First-principles data

We ran PET-OMat-S (machine-learned potential) on tetragonal EuAgSeF (P4/nmm) (+1% [110] uniaxial strain) and found that its total energy per atom referenced to zero strain is 0.410 meV per atom and its tension-positive uniaxial stress is 0.633 GPa.
We ran r2SCAN+D3(BJ) on monoclinic HfGe3S2Se6 (Pm) and found that its density of states within about 0.4 eV of the Fermi energy is 0.200 states/eV per atom.
We ran v2-sregTM on hexagonal ordered CaSe0.5Te0.5 (P-6m2) and found that its calculated direct band gap is 2.585 eV.
We ran DFT-HSE06 on Pd2CuSn (I4/mmm) (-3% biaxial strain in the (010) plane) and found that its density of states within about 0.2 eV of the Fermi energy is 0.268 states/eV per atom, its average Fermi velocity is 11.18 10⁵ m/s and its average in-plane normal stress (+ tensile, − compressive) is -2.464 GPa.
When monoclinic As2OSe2 (P21) is calculated with HSE06+D3(BJ), the hole effective mass m_h* harmonically averaged over directions is 0.206 m0, the polycrystalline shear modulus in the Voigt-Reuss-Hill approximation is 18.30 GPa, the Young's modulus (Voigt–Reuss–Hill average) is 43.91 GPa, the maximum zone-centre phonon frequency ω_max of the modelled cell is 768.2 cm^-1 and the ν (Hill average) is 0.199.
We ran RPA@r2SCAN on hexagonal BaP (P-6m2) and found that its enthalpy of formation is -1.12 eV per atom.
When tetragonal Ba3Cr2S6 (I4/mmm) is calculated with DFT-r2SCAN, the enthalpy of formation is -1.77 eV per atom.
When FeNbF6 (Fm-3m) is calculated with PBEsol+SOC, the calculated band gap E_g is 0.00 eV.
We ran SevenNet-l3i5 (machine-learned potential) on orthorhombic Na3Br2Cl (Cmcm) (remark: without LO-TO splitting) and found that its highest Γ-point phonon frequency is 206 cm^-1.
When Mg5S3Te2 (I-4m2) is calculated with rVV10, the hole effective mass m_h* harmonically averaged over directions is 0.698 m0.
We ran PET-MAD-S 1.6 (machine-learned potential) on monoclinic V5Pt (C2/m) and found that its polycrystalline shear modulus in the Voigt-Reuss-Hill approximation is 65.44 GPa, its Young's modulus (Voigt–Reuss–Hill average) is 175.2 GPa, its ν (Hill average) is 0.339, its v_L (polycrystal) is 5.394 km s⁻¹, its aggregate shear-wave velocity V_S is 2.662 km s⁻¹ and its elastic-constant Debye temperature T_D is 373.8 K.
We ran HSEsol+SOC on TaSb2 (Immm) and found that its density of states within about 0.2 eV of the Fermi energy is 0.650 states/eV per atom.
When orthorhombic TaV2Si6 (C222) is calculated with HISS, the density of states within about 0.2 eV of the Fermi energy is 0.287 states/eV per atom.
We ran TM on trigonal CsNaCd2P2 (P-3m1) (remark: doubtful: it relaxed to a cell whose proportions differ from the given one's by over 8%) and found that its enthalpy of formation is -0.29 eV per atom.
When tetragonal LaHf2Ni (P4/mmm) is calculated with DFT-PBEsol, the enthalpy of formation is -0.06 eV per atom.
We ran DFT-r2SCAN on trigonal Ga3P2As (P3m1) ((0001)-plane biaxial strain: +1.5%) and found that its ε_zz (z normal to the (0001) plane) is -0.615 %.
We ran DD-PBE0 on orthorhombic lithium cyanide (Pmmn) and found that its calculated direct band gap is 8.497 eV.
When tetragonal LaLuV2O8 (I-4m2) is calculated with optB88-vdW, the calculated band gap E_g is 2.96 eV.
We ran DFT-PBEsol on monoclinic BaSrLa2I10 (C2) and found that its hole effective mass m_h* harmonically averaged over directions is 0.591 m0 and its maximum zone-centre phonon frequency ω_max of the modelled cell is 142.7 cm^-1.
We ran N12 on tetragonal CdZnSSe (P-4m2) (in the unit cell of MgZnSSe) and found that its calculated direct band gap is 1.440 eV. In the lab, Cd0.5Zn0.5S0.5Se0.5 (wurtzite, P63mc) shows a band gap of 2.43 eV (film, 300 K, optical transmission).
When half-Heusler titanium cobalt antimonide (F-43m) (-2% [110] uniaxial strain) is calculated with rSCAN, the volume per atom is 16.5 Å³/atom.
We ran DFT-r2SCAN on scheelite hafnium germanate and found that its lattice constant a is 4.854 Å, its c is 10.52 Å, its density is 8.443 g/cm^3 and its average nearest-neighbor distance is 1.831 Å. As measured, it has a = 4.85, c = 10.5 Å (scheelite).
When trigonal HgZn3Se2Te2 (P3m1) is calculated with DFT-r2SCAN, the volume per atom is 27.2 Å³/atom.
We ran DFT-PBEsol on Hg2Cd3S2Te3 (Imm2) and found that its polycrystalline shear modulus in the Voigt-Reuss-Hill approximation is 14.33 GPa, its Young's modulus (Voigt–Reuss–Hill average) is 39.08 GPa, its ν (Hill average) is 0.364, its v_L (polycrystal) is 3.210 km s⁻¹, its aggregate shear-wave velocity V_S is 1.485 km s⁻¹ and its elastic-constant Debye temperature T_D is 159.7 K.
We ran mBEEF on hexagonal In2N (P63mc) and found that its density of states within about 0.2 eV of the Fermi energy is 0.213 states/eV per atom.
We ran BEEF-vdW on CaNb2O6 (C2/m) (+1% biaxial strain in the (001) plane, other dimensions held) and found that its total energy per atom referenced to zero strain is 1.922 meV per atom and its average in-plane normal stress (+ tensile, − compressive) is 2.450 GPa.
When monoclinic B4N3P (Cm) is calculated with DFT-PBEsol (remark: doubtful), the average high-frequency dielectric constant is 6.922 and the polarization-averaged long-wavelength refractive index is 2.631.
When tetragonal LaTeF (P4/nmm) is calculated with DFT-r2SCAN, the volume per atom is 23.6 Å³/atom.
We ran MACE-MPA-0 (machine-learned potential) on Na2Pd3Se4 (Fmmm) and found that its volume per atom is 23.7 Å³/atom.
When orthorhombic HfTi2N (Cmmm) is calculated with HSE03, the lowest zone-center optical phonon frequency (negative if imaginary) is 148.0 cm^-1.
When orthorhombic AgNCO (Cmcm) is calculated with r2SCAN+D3(BJ) (remark: doubtful), the lattice constant a is 3.680 Å, the shortest O–neighbor distance in the first coordination shell is 1.230 Å and the maximum first-shell bond length around oxygen is 1.230 Å. When it is measured, a = 3.88, b = 10.752, c = 5.804 Å (crystal structure redetermination, on the paper's own axes).
We ran DFT-PBEsol on CaMo2O5 (P21/m) and found that its volume per atom is 12.7 Å³/atom.